Simulation summary

At the PBEsol level, tetragonal Au9 Cu2 Mn1 [No. 123] (15 GPa) shows a mean atomic volume of 15.0 Å3/atom. At the r2SCAN level, trigonal Co1 Mn2 Ni5 [No. 156] shows a mean atomic volume of 11.5 Å3/atom. According to BEEF-vdW, orthorhombic Al1 Sr6 Zn1 [No. 65] has a mean atomic volume of 42.7 Å3/atom. At the PET-OMAD-S (machine-learned potential) level, orthorhombic Cu1 Pt1 [No. 59] shows a mean atomic volume of 13.5 Å3/atom. According to GAM, cubic Ge1 Sc2 Se4 [No. 227] has a mean atomic volume of 27.3 Å3/atom. According to PET-OMat-S (machine-learned potential), tetragonal Al2 Mn1 Nb1 Pt4 [No. 123] (remark: not the ground state) has a mean atomic volume of 15.2 Å3/atom. At the r2SCAN level, tetragonal O5 Pr2 S2 Zr2 [No. 139] (remark: doubtful: the cell isn't fully relaxed) shows a mean atomic volume of 17.6 Å3/atom. At the r2SCAN+D3(BJ)-ATM level, monoclinic Al2 As5 Ga2 In3 Sb2 [No. 8] shows a mean atomic volume of 26.5 Å3/atom. At the r2SCAN level, tetragonal Ag1 Al1 Ga1 Na1 O4 [No. 82] (ordering with I-4 symmetry, 100% of pairs unlike) shows a mean atomic volume of 12.9 Å3/atom. At the rev-vdW-DF2 level, W2V2S5Te3 [Pm] (-0.75% biaxial strain in the (100) plane) shows a mean atomic volume of 20.5 Å3/atom. At the mBEEF level, L12 TaRh3 shows a mean atomic volume of 14.1 Å3/atom. In the lab, it shows a volume of 14.38 Å³/atom (diffraction). At the r2SCAN level, orthorhombic ordered Cs2AgAs0.5Sb0.5 [No. 38] shows a mean atomic volume of 39.9 Å3/atom. At the r2SCAN+D3(BJ)-ATM level, C8H26Al2N4 [P-1] (-1% biaxial strain in the (001) plane) shows a mean atomic volume of 8.2 Å3/atom. At the PET-OMat-S (machine-learned potential) level, orthorhombic Ga2 La1 Zn4 [No. 65] (5 GPa) shows a mean atomic volume of 17.4 Å3/atom. According to PBEsol, LaGa2Si2 [P-3m1] (remark: doubtful: two programs disagree under PBEsol) has a mean atomic volume of 21.5 Å3/atom. According to r2SCAN, cubic strontium hafnium oxide has a mean atomic volume of 13.8 Å3/atom. According to PET-OMat-S (machine-learned potential), monoclinic O6 Ru1 Sr3 [No. 12] (-1% uniaxial strain parallel to [100]) has a mean atomic volume of 15.0 Å3/atom. At the PBEsol level, orthorhombic Co1 Mn1 Ni6 [No. 25] (+1.5% uniaxial strain parallel to [001]) shows a mean atomic volume of 10.7 Å3/atom. According to PET-OMat-S (machine-learned potential), tetragonal Co5 Ga2 Mn1 [No. 139] has a mean atomic volume of 11.7 Å3/atom. According to PBEsol, hexagonal B1 Fe6 Si2 [No. 189] (under biaxial strain of -1.5% in the (0001) plane) has a mean atomic volume of 10.3 Å3/atom. At the PBEsol level, Cu2TlAlSe4 [Aem2] shows a mean atomic volume of 23.3 Å3/atom. According to SCAN, tetragonal Bi2 O2 Pb5 [No. 123] has a mean atomic volume of 26.6 Å3/atom. At the r2SCAN level, Ge3Si [P21/m] (+2% biaxial strain in the (001) plane) shows a mean atomic volume of 22.8 Å3/atom. At the r2SCAN level, Cu4Sn2Te5S [Cm] shows a mean atomic volume of 26.4 Å3/atom. According to LDA, trigonal Sc2C (discandium carbide) [No. 164] (4 GPa) has a mean atomic volume of 16.3 Å3/atom. According to r2SCAN, monoclinic Ge4 Ti3 Zr2 [No. 14] (under biaxial strain of +0.8% in the (001) plane) has a mean atomic volume of 17.3 Å3/atom. At the r2SCAN level, hexagonal Au1 Cd1 P1 [No. 194] shows a mean atomic volume of 19.9 Å3/atom. At the MEAM (force field) level, ZrGa2-type TiAl2 shows a mean atomic volume of 16.5 Å3/atom. As measured, it has a volume of 16.09 Å³/atom (diffraction). According to r2SCAN, trigonal C1 Ge4 Si7 [No. 156] (under biaxial strain of -1.5% in the (0001) plane) has a mean atomic volume of 18.9 Å3/atom. According to PBEsol, cubic Cd1 O4 Sc2 [No. 227] (4 GPa) has a mean atomic volume of 12.6 Å3/atom. At the PBEsol level, monoclinic Au2 Ca5 [No. 15] (-3.6% uniaxial strain parallel to [010]) shows a mean atomic volume of 30.3 Å3/atom. Experimentally, unstrained Au2 Ca5 (C2/c) has a volume of 31.50 Å³/atom (diffraction). At the optB86b-vdW level, Lu3ZrAs4 [Cmmm] shows a mean atomic volume of 21.8 Å3/atom.